Computed values

According to BEEF-vdW, GaS (space group No. 166) has a mean atomic volume of 23.7 Å3/atom. When GaS (P63/mmc) is measured, the volume is 21.57 Å³/atom (diffraction).

At the r²SCAN level, LuInB2O6 (space group No. 148) shows a mean atomic volume of 10.9 Å3/atom.

At the vdW-DF-cx level, Rb2LiSb (space group No. 216) shows a mean atomic volume of 33.3 Å3/atom.

According to PET-OMat-S (machine-learned potential), ordered Cd0.25Hg0.25Zn0.5Te (space group No. 8) ([100] axis strained uniaxially by -1%) has a mean atomic volume of 32.7 Å3/atom.

At the LAK level, ZrTa2Mo (space group No. 123) shows a mean atomic volume of 19.6 Å3/atom.

At the HSE level, NaCl-type InSe ([001] axis strained uniaxially by +2%) shows a mean atomic volume of 25.2 Å3/atom.

At the PET-MAD-S 1.6 (machine-learned potential) level, hexagonal TiB2 (under biaxial strain of +2.4% in the (10-10) plane) shows a mean atomic volume of 8.9 Å3/atom. As measured, unstrained TiB2 (P6/mmm) has a volume of 8.59 Å³/atom (diffraction).

According to PET-OMat-S (machine-learned potential), Cu2HgZrSe2Te2 (space group Fmm2) (+1% biaxial strain in the (100) plane) has a mean atomic volume of 28.1 Å3/atom.